First-principles data

We ran r2SCAN meta-GGA on Sr2ZnO2Br2 (space group C2/m, #12) (-0.5% biaxial strain in the (100) plane) and found that its cell volume per atom is 22 Å³ per atom.
We ran TM on Zr2Ga (space group I4/mcm, #140) and found that its cell volume per atom is 20 Å³ per atom. In the lab, it shows a volume of 20.39 Å³/atom (diffraction).
When Mg4La2AlInO2 (space group I4/mmm, #139) is calculated with HSE06 hybrid DFT, the cell volume per atom is 20 Å³ per atom.
When rutile SnO2 (space group P42/mnm) (-1.2% biaxial strain in the (100) plane) is calculated with rigid-ion Morse (force field), the cell volume per atom is 12 Å³ per atom. As measured, unstrained SnO2 (P42/mnm) has a volume of 11.92 Å³/atom (diffraction).